Simulation summary

Formula; Space group; Functional; Volume [Å³/atom]; measured
dolomite CaMg(CO3)2; R-3; PBE0; 10.7; volume 10.67 Å³/atom (297 K, diffraction)
Re2CoBa4O12; R-3m; r²SCAN; 13.7; -